- potassium lithium beryllium telluride (KLiBeTe2) (space group I-4m2): r²SCAN+rVV10 V/N 25.8 Å³ per atom
- cesium tantalum telluride (CsTaTe3) (space group P6_3mc): r2SCAN V/N 37.4 Å³ per atom
- cesium lithium germanide (Cs2Li2Ge) (space group P-3m1): r2SCAN V/N 44.0 Å³ per atom
- silver fluoride (AgF3) (space group R-3c): r2SCAN V/N 15.4 Å³ per atom
- Mg3Sc2Si3O12 (space group Ia-3d): r2SCAN V/N 10.4 Å³ per atom
- LiBe(SO4)F (space group Cc): r2SCAN V/N 11.6 Å³ per atom
- wurtzite LiCl: r²SCAN0 V/N 20.2 Å³ per atom [observed: LiCl (Fm-3m): volume 17.00 Å³/atom (diffraction)]
- strontium cadmium nitride (Sr2CdN2) (space group I4/mmm): r2SCAN V/N 20.3 Å³ per atom
- Tm2Ge(TeO6)(TeO3)2 (space group P3): r²SCAN+rVV10 V/N 14.6 Å³ per atom
- LiNbO3-type NiTiO3: r²SCAN+rVV10 V/N 9.9 Å³ per atom [observed: NiTiO3 (R-3): volume 10.08 Å³/atom (diffraction)]
- CsNaGeF6 (space group P6_3mc): r²SCANh V/N 17.6 Å³ per atom
- Rb2Nb2P2S11 (space group P2_1/m): r²SCAN+rVV10 V/N 25.3 Å³ per atom [observed: volume 25.52 Å³/atom (diffraction)]
- ZrN (space group P63/mmc), no spin: r2SCAN V/N 12.3 Å³ per atom [observed: ZrN (Fm-3m): volume 11.99 Å³/atom (diffraction)]
- thallium iron fluoride (Tl3FeF6) (space group R-3): PBE V/N 19.4 Å³ per atom
- LiNiPO4·3H2O (space group P3): r²SCAN+U+rVV10 V/N 7.9 Å³ per atom
- NbPtGe (space group Pnma): PBE V/N 16.3 Å³ per atom
- vanadium chloride (VCl3) (space group Fddd): r²SCAN+U V/N 24.2 Å³ per atom [observed: VCl3 (R-3): volume 22.62 Å³/atom (diffraction)]
- ThMnSiN (space group P4/nmm): r2SCAN V/N 18.0 Å³ per atom
- AsN3S20Cl4 (space group P1): r2SCAN V/N 30.1 Å³ per atom
- CaO2 (space group Pnma): r2SCAN V/N 12.7 Å³ per atom
- lanthanum scandium tantalum nitride (LaScTa2N5) (space group Cmcm): PBE V/N 12.4 Å³ per atom
- cesium indium telluride (CsInTe2) (space group I-42d): r2SCAN V/N 44.4 Å³ per atom [observed: CsInTe2 (C2/c): volume 42.56 Å³/atom (293 K, diffraction)]
- ThAsS (space group P4/nmm): PBE V/N 22.5 Å³ per atom
- strontium iron molybdenum oxide (Sr2FeMoO6) (space group C2/m): r²SCAN+U V/N 12.5 Å³ per atom [observed: Sr2FeMoO6 (I4/mmm): volume 12.28 Å³/atom (diffraction)]